First-principles data

When trigonal Mo<sub>2</sub>Ta<sub>2</sub>TiSe<sub>10</sub> (P3m1) is calculated with rev-vdW-DF2, the density of states within about 0.4 eV of the Fermi energy is 0.488 states/eV per atom.

When PtNi3GeSi3 (Pm) (-1.2% biaxial strain in the (010) plane) is calculated with DFT-PBEsol, the lattice parameter a is 5.171 angstrom, the b-axis length is 3.498 angstrom, the c-axis length is 5.671 angstrom, the calculated density is 8.548 g/cm³, the average distance from each atom to its closest neighbor is 2.314 angstrom and the distance from germanium to the closest atom in its first coordination shell is 2.356 angstrom.

When rhombohedral ordered Si<sub>0.5</sub>Sn<sub>0.5</sub> (R-3m) is calculated with DFT-PBEsol, the V/N is 26.9 Å³ per atom.

When hexagonal ordered Sc<sub>0.5</sub>Al<sub>0.5</sub>N (P-6m2) (+3% [1-100]/[0001] shear strain) is calculated with PW91, the calculated band-gap energy is 1.75 eV.

When orthorhombic Li<sub>3</sub>VO<sub>4</sub> (Pnma) (+3% uniaxial strain parallel to [001]) is calculated with DFT (r2SCAN), the longest O–neighbour distance in the first coordination sphere is 1.953 angstrom and the ⟨ε<sub>⊥</sub>⟩ is -0.733 %.

When trigonal Mo<sub>2</sub>ZrVSe<sub>8</sub> (P-3m1) is calculated with PBE+rVV10L, the density of states within about 0.4 eV of the Fermi energy is 0.563 states/eV per atom, the spin polarization near E<sub>F</sub> is 24.02 % and the maximum spin magnetic moment on a single atom is 1.279 Bohr magnetons.

Experiment gives Ga0.5In0.5Sb (alloy, F-43m) a band gap of 0.43 eV. When InGaSb2 (Cm) is calculated with revPBE, the calculated band-gap energy is 0.00 eV.

When tetragonal ordered AlP<sub>0.75</sub>As<sub>0.25</sub> (I-42m) (+1% isotropic strain within the (001) plane) is calculated with MACE-MPA-0 (machine-learned potential), the energy relative to the unstrained structure is 1.507 meV/atom and the half-trace of the in-plane stress tensor (compression negative) is 1.125 GPa.

When Cu3Ti-type Cu<sub>3</sub>Sn (-3% strain along the [001] axis, no transverse cell relaxation) is calculated with BLYP, the density of states within about 0.2 eV of the Fermi energy is 0.276 states/eV per atom, the energy relative to the unstrained structure is 4.335 meV/atom and the uniaxial stress σ (positive in tension) is -3.096 GPa.

Experimentally, Ba2PbO4 (I4/mmm) has a band gap of 1.7 eV (tetragonal, powder). We ran TASK on Ruddlesden-Popper Ba<sub>2</sub>PbO<sub>4</sub> (I4/mmm) and found that its calculated band-gap energy is 1.87 eV.

When trigonal ReSeTe (P-3m1) is calculated with DFT (LDA), the calculated band-gap energy is 0.00 eV.

When Sb2O3 (Fd-3m) (-0.5% biaxial strain in the (001) plane) is calculated with rev-vdW-DF2, the energy relative to the unstrained structure is 0.240 meV/atom and the half-trace of the in-plane stress tensor (compression negative) is -0.261 GPa.

We ran DFT (LDA) on Zr<sub>2</sub>SnC MAX phase and found that its V/N is 17.2 Å³ per atom.

We ran DFT-PBEsol on tetragonal Cs<sub>2</sub>NaYCl<sub>6</sub> (P4/mmm) (67% unlike-species pairs, P4/mmm ordering) and found that its energy difference ΔE with respect to the Fm-3m ordered configuration is 37.70 meV/atom.

When orthorhombic Mn<sub>2</sub>Nb<sub>4</sub>Si<sub>5</sub> (Ibam) is calculated with DFT-PBE, the E<sub>f</sub> is -0.55 eV/atom.

When tetragonal In<sub>2</sub>GaN<sub>3</sub> (I-4m2) is calculated with hybrid DFT (HSE06), the calculated direct gap E<sub>g</sub>,dir is 1.068 eV.